formula, symmetry, system, theory, remark, result, expt.
GaAl₇N₇As, #6, "neutral N vacancy (site 1 of 7), relative to the pure elements, supercell of 32 atoms", PET-OMat-S (machine-learned potential), -, formation energy E_f 4.7 eV, -
Hf₂CrN₃(001) surface, #139, 13.1-Å-thick slab, DFT-PBEsol, -, mean density of states in a window of roughly ±0.2 eV centred on EF 0.353 states/eV per atom; spin polarization near EF 7.34 %; largest atomic spin magnetic moment 2.333 μ_B, -
K₂YBiS₄, #10, -, DFT-r2SCAN, -, a-axis lattice constant 7.112 angstrom; cell length b 4.081 angstrom; length of lattice vector c 7.694 angstrom, -
TmAg₂In, #225, -, DFT-PBEsol, -, volume per atom 20 Å³/atom, volume 20.24 Å³/atom (diffraction)
Zr2N2Te, P-3m1, "neutral N vacancy, 30-atom cell", DFT-PBEsol, -, mean density of states in a window of roughly ±0.4 eV centred on EF 0.215 states/eV per atom, -
BaIr2In5, Immm, "(100) surface, 4.3 Å film", DFT-HSE06, -, E_vac − EF 3.2 eV, -
Pd₈Au₂Te(100) surface, #12, 6.9-Å-thick slab, DFT-PBEsol, -, E_vac − EF 5.1 eV, -
In₂PBi(110) surface, #122, 4.5-Å-thick slab, evGW0@r2SCAN, -, computed Eg 2.7 eV, -
ZnTe, F-43m, "P substituting for Zn, 1 in 16", DFT-PBEsol, -, net magnetic moment of the simulation cell (spin only) 0.926 μ_B; largest atomic spin magnetic moment 0.316 μ_B, -
Mg₂NF, #227, -, PET-MAD-S 1.6 (machine-learned potential), -, volume per atom 11 Å³/atom, Mg2NF (I41/amd): volume 11.00 Å³/atom (diffraction)
K₂ScRuO₆, #225, "Lu replacing Sc, 1 out of 4", OFR2, doubtful: it includes the strain energy of another functional's geometry, ΔE_sub 0.1 eV, -
ZrTiSn, #157, "neutral Ti vacancy, relative to the pure elements, supercell of 27 atoms", DFT-r2SCAN, -, formation energy E_f 1.8 eV, -